First-principles data

crystal & space group & case & method & remark & result & lab value \\
\hline
Ag$_{2}$CuIn & P4/mmm, no. 123 & under 16 GPa & DFT (PBEsol) & - & a-axis lattice constant 3.845 angstrom; c-axis length 3.996 angstrom; ρ 11.07 g/cc; mean nearest-neighbour distance 2.719 angstrom; average of the 12 shortest interatomic distances from the In site 2.755 angstrom & - \\
Mn & Im$\bar{3}$m, no. 229 & - & SevenNet-0 (machine-learned potential) & not the ground state & elastic stiffness constant C$_{11}$ 209.4 GPa; elastic stiffness constant C$_{12}$ 219.4 GPa; elastic stiffness constant C$_{44}$ 81.90 GPa & - \\
AsB$_{2}$GaSb$_{2}$ & Imm2, no. 44 & - & PET-OMAD-S+D3(BJ) (machine-learned potential) & - & volume 18.7 Å3/atom & - \\
SrRuO3 & I4/mcm & -1.6% biaxial strain in the (001) plane & PW91 & - & magnetization M 0.35 Bohr magnetons per atom & unstrained SrRuO3 (orthorhombic perovskite, Pnma): saturation moment per atom = 0.28 μB \\
CaEuMn$_{4}$P$_{4}$ & P2/m, no. 10 & ε$_{biax}$ = +1.6% in the (001) plane & DFT (PBE) & - & maximum first-shell bond length around calcium 2.929 angstrom; perpendicular strain ε$_{⊥}$ along the (001) normal -0.896 % & - \\
Cs2Ge2Cl3I3 & P-4m2 & - & DFT (PBEsol) & - & CBM effective mass 0.12 m_0 & - \\
ordered In$_{0.75}$Al$_{0.25}$N & P$\bar{4}$3m, no. 215 & - & GFN1-xTB (tight binding) & - & volume 16.0 Å3/atom & - \\
ordered WS$_{0.75}$Se$_{1.25}$ & P3m1, no. 156 & ε$_{biax}$ = +1% in the (0001) plane & HSE06@PBE & - & calculated band gap E$_{g}$ 1.12 eV & - \\
HfS$_{4}$Sn & P$\bar{3}$m1, no. 164 & +1.6% uniaxial deformation along [11$\bar{2}$0] & DFT (r2SCAN) & - & CBM effective mass 0.48 m_0 & - \\
Ba$_{3}$O$_{9}$W$_{2}$ & R$\bar{3}$c, no. 167 & [1$\bar{1}$00]–[0001] shear strain: +0.75% & PET-OMAD-S (machine-learned potential) & - & ΔE vs. the undeformed cell 0.030 meV/atom; τ 0.092 GPa & - \\
TiNbWC3 & P3m1 & - & DFT (r2SCAN) & - & volume 10.6 Å3/atom & - \\
Co$_{2}$Cu$_{3}$ & R$\bar{3}$m, no. 166 & - & DFT (PBEsol) & - & electronic density of states near the Fermi level (within about 0.2 eV) 0.552 states/eV per atom; electron spin polarization in an energy window around E$_{F}$ -42.08 %; largest single-site spin moment (m$_{max}$) 1.572 μB & - \\
BaHf$_{2}$O$_{6}$Sr & Fm$\bar{3}$m, no. 225 & - & DFT-LDA & doubtful: the cell's symmetry or starting geometry may have kept it from a lower structure & calculated lowest direct bandgap 3.633 eV & - \\
GaLaO$_{3}$ & I4/mcm, no. 140 & under 9 GPa & PET-MAD-S 1.6 (machine-learned potential) & - & volume 11.2 Å3/atom & GaLaO3 (Pnma) at ambient pressure: volume = 11.74 Å³/atom (diffraction) \\
SrAgBi & P63/mmc & - & DFT (PBE) & - & a-axis lattice constant 4.947 angstrom; c-axis length 8.756 angstrom; ρ 7.239 g/cc; mean nearest-neighbour distance 3.104 angstrom; minimum first-shell coordination distance d$_{min}$ of Ag 2.856 angstrom; maximum first-shell bond length around silver 2.856 angstrom & a = 4.876, c = 8.48 Å \\
HfNiSi & F-43m & - & PW91 & - & volume 16.2 Å3/atom & - \\
GeHf$_{2}$O$_{8}$Zr & C222, no. 21 & - & DFT (r2SCAN) & doubtful & hole conductivity effective mass (directional harmonic mean) 4.499 m_0 & - \\
V2SiGe & Pmmm & - & DFT-LDA & doubtful & average electron speed at the Fermi level 4.063 10⁵ m/s & - \\
Co$_{2}$NiRuSi$_{8}$ & P4/mmm, no. 123 & under 2 GPa & DFT (PBEsol) & - & volume 13.0 Å3/atom & - \\
MnV & P-6m2 & - & DFT (PBEsol) & - & ρ 7.315 g/cc; mean nearest-neighbour distance 2.536 angstrom; a-axis lattice constant 2.536 angstrom; c-axis length 4.317 angstrom; average of the 12 shortest interatomic distances from the Mn site 2.572 angstrom & - \\
CGe$_{3}$ & P$\bar{6}$m2, no. 187 & - & DFT (PBE) & - & ρ 5.292 g/cc; mean nearest-neighbour distance 2.132 angstrom; a-axis lattice constant 3.649 angstrom; c-axis length 12.51 angstrom; average of the 4 shortest interatomic distances from the C site 2.057 angstrom & - \\
rock salt MgS & Fm$\bar{3}$m, no. 225 & - & AM05 & - & relative permittivity ε$_{r}$ (electronic contribution, averaged over directions) 5.449; directionally averaged long-wavelength refractive index 2.334; linear birefringence (e-ray index minus o-ray index) 0.000 & electronic permittivity = 5.11 (rock-salt), refractive index = 2.268 (at 589 nm, 298 K) \\
ordered ZnSe$_{0.5}$Te$_{0.5}$ & P3m1, no. 156 & [11$\bar{2}$0]–[1$\bar{1}$00] shear strain: +1.5% & HSE06@PBE & - & calculated band gap E$_{g}$ 1.17 eV & unstrained ZnSe0.5Te0.5 (alloy, F-43m): band gap = 2.3 eV \\
CuGaPCl & I212121 & -1% biaxial strain in the (100) plane & DFT (PBEsol) & - & calculated lowest direct bandgap 0.926 eV & - \\